[r²SCAN+rVV10] Ni₆Al₅Ga [Cmmm]: volume = 11.7 Å³ per atom
[DFT-PBEsol] Ni7SnAl4 [P-3m1]: calculated band gap = 0.00 eV
[DFT-PBEsol] HfIrAu [Cmcm]: volume = 17.3 Å³ per atom
[BLYP] MgCdB4 [Cm]: density of states within about 0.4 eV of the Fermi level = 0.213 states/eV per atom
[hybrid DFT (HSE06)] Cu₂HgGeS₂Te₂ [C2]: calculated smallest direct gap = 0.654 eV
[DFT (LDA)] Co₄AgFe [Pmm2]: bulk modulus = 215 GPa
[MACE-MPA-0 (machine-learned potential)] Y₃SbO₆ [R3̄]: bulk modulus = 124 GPa
[DFT-PBEsol] Sc₄CdCu₂Zn [R3̄m] (remark: without LO-TO splitting): top optical phonon = 221 cm⁻¹
[DFT-PBEsol] Ti₃TaMg₂C₂ [P3m1] (remark: without LO-TO splitting): top optical phonon = 671 cm⁻¹
[DFT (r2SCAN)] La₆Al₂O [Fm3̄m]: volume = 28.7 Å³ per atom
[DFT-PBEsol] Ca₃NbAu₄ [P4/mmm] (remark: without LO-TO splitting): top optical phonon = 203 cm⁻¹
[DFT (r2SCAN)] Pb₃SnSeTe₂S [Pmm2], ε_biax = -1.6% in the (001) plane: mean in-plane stress, positive in tension = -1.582 GPa
[B1WC] LiAgSO₄ [I4̄]: volume = 13.7 Å³ per atom
[PET-OMat-S (machine-learned potential)] Nb₂Mn₃Au [P6₃/mmc]: lowest optical phonon at the zone centre (negative if imaginary) = 66.33 cm⁻¹
[hybrid DFT (HSE06)] CrHgTe4 [P2/m]: calculated band gap = 0.00 eV
[DD-PBE0] C₅H₁₁NO₂ [P2₁/c], at 2 GPa: calculated smallest direct gap = 9.749 eV
[PET-OMat-S+D3(BJ) (machine-learned potential)] B₂GaAl₂N₅ [I4̄m2]: bulk modulus = 244 GPa
[hybrid DFT (HSE06)] Al2SnSe [I-42d]: energy of formation = -0.31 eV per atom
[hybrid DFT (HSE06)] Fe₆Co₃PdNi₂ [P4/mmm]: density of states within about 0.4 eV of the Fermi level = 0.276 states/eV per atom, spin polarisation near the Fermi level = -23.22 %, largest spin moment on one atom = 3.370 μB
[DFT (r2SCAN)] Li₃N [P6/mmm], ε_biax = -2% in the (0001) plane: static permittivity = 9.4 [experimental value: unstrained Li3N (P6/mmm): static permittivity 6 (along c, infrared reflectivity)]
[DFT-PBEsol] Mn₆CO₂ [P3̄1m], at 10 GPa: lattice constant a = 4.730 Å, lattice constant c = 4.363 Å, density = 7.338 g/cm³, mean distance to the nearest neighbour = 1.898 Å, mean distance from the O site to its 6 nearest neighbours = 1.955 Å
[hybrid DFT (HSE06)] Sc₂S₂Te [Immm], ε_biax = +3% in the (001) plane: volume = 26.1 Å³ per atom
[DFT (r2SCAN)] ScBi₃Ru₂O₉ [C2/m], at 15 GPa: net moment = 0.15 μB per atom
[mTASK] HfSiC₂ [R3m]: median energy of the optical transitions = 5.970 eV
[hybrid DFT (HSE06)] RbLiCoSe₂ [I4̄m2], in the RbLiCdSe₂ lattice: largest spin moment on one atom = 2.599 μB
[DFT (r2SCAN)] Pt₂Se₃ [R3̄m]: density of states within about 0.2 eV of the Fermi level = 0.485 states/eV per atom
[DFT (r2SCAN)] Sn2Si4GeC [Pm], at 1.5 GPa: volume = 20.5 Å³ per atom
[DFT-PBEsol] MgTlO6Cl [P312] (remark: doubtful: two programs disagree under PBEsol): energy of formation = -0.45 eV per atom
[SevenNet-l3i5 (machine-learned potential)] NiAgGa₄ [P4/mmm] (remark: doubtful: it relaxed to a cell whose proportions differ from the given one's by over 8%): shear modulus (Hill average) = 16.27 GPa, Young's modulus (Hill average) = 45.36 GPa, elastic constant C11 = 95.01 GPa, elastic constant C12 = 59.41 GPa, elastic constant C13 = 59.94 GPa, elastic constant C33 = 91.00 GPa
[r²SCAN+rVV10] VPt2SSe5 [P3m1], on the lattice of TaPt2SSe5: calculated band gap = 0.00 eV
[HSE06@PBE] SrCd₂As₂ [P3̄m1]: calculated band gap = 0.79 eV
[DFT (r2SCAN)] SrAg4 [I4/mmm], +1.6% biaxial strain in the (100) plane: density of states within about 0.2 eV of the Fermi level = 0.359 states/eV per atom, energy relative to the unstrained cell = 1.060 meV/atom, mean in-plane stress, positive in tension = 0.357 GPa